## CeTiS2 [R-3m]
PBEsol results
ΔEf: -1.70 eV per atom

## CuGaW2O8 [C2/c]
r2SCAN results
ΔEf: -2.04 eV per atom

## rutile titanium(IV) oxide
LDA results
ΔEf: -3.40 eV per atom
expt.: formation enthalpy -218 kcal/mol (rutile, 298 K)

## Cd3Zn2S3Se2 [R3m]
PBEsol results
ΔEf: -0.64 eV per atom

## SnGe2SeTe2 [Cm]
PET-OMat-S (machine-learned potential) results
ΔEf: -0.19 eV per atom

## Sn7ZnO8 [Cm]
SevenNet-0+D3(BJ) (machine-learned potential) results
ΔEf: -1.36 eV per atom

## BiSbI6 [R3]
PBE+D3 results
remark: doubtful: it includes the strain energy of another functional's geometry
ΔEf: -0.71 eV per atom

## Hf2TiS6 [C2/m], two-dimensional structure, 1-layer-thick film
PBE+D3(BJ) results
ΔEf: -1.49 eV per atom

## cinnabar cadmium(II) telluride [P3121]
PBE+D3(BJ) results
remark: doubtful: it includes the strain energy of another functional's geometry
ΔEf: -0.29 eV per atom
expt.: CdTe (β, F-43m): formation enthalpy -100 kJ/mol

## HfZrTi4V2Si8 [Cmmm]
PBE results
ΔEf: -0.43 eV per atom

## NbMo2 [P-3m1]
revTPSS results
remark: doubtful: it includes the strain energy of another functional's geometry
ΔEf: -0.07 eV per atom

## BaSr3Zr4O12 [Im-3m]
r2SCAN results
remark: doubtful: it includes the strain energy of another functional's geometry
ΔEf: -3.56 eV per atom

## delafossite AuAlO2 [R-3m]
PBEsol results
ΔEf: -1.98 eV per atom

## Ta2NbN3 [P-62c]
r2SCAN results
remark: doubtful: it includes the strain energy of another functional's geometry
ΔEf: -1.35 eV per atom

## 2H-vanadium(IV) sulfide
rev-vdW-DF2 results
remark: doubtful: it includes the strain energy of another functional's geometry
ΔEf: -1.03 eV per atom

## ferroelectric LiTaO3 [R3c]
LDA results
remark: doubtful: it includes the strain energy of another functional's geometry
ΔEf: -3.04 eV per atom
expt.: formation enthalpy -1416 kJ/mol (rhombohedral, powder, 298 K, oxide melt solution calorimetry with thermochemical cycle)